{"formula": "post-perovskite IrCaO3", "xc": "HSE06 hybrid DFT", "local spin moment on Ir [μ_B]": 0.48}
{"formula": "alpha-IrLi2O3", "xc": "revPBE+D3", "local spin moment on Ir [μ_B]": 0.47, "lab value": "ordered moment 0.4 μB (for Ir, 5.9 K, neutron powder diffraction)"}
{"formula": "B2 IrZr", "xc": "BEEF-vdW", "local spin moment on Ir [μ_B]": 0.00}
{"formula": "CsCl-type IrY", "xc": "r2SCAN+rVV10", "local spin moment on Ir [μ_B]": 0.21}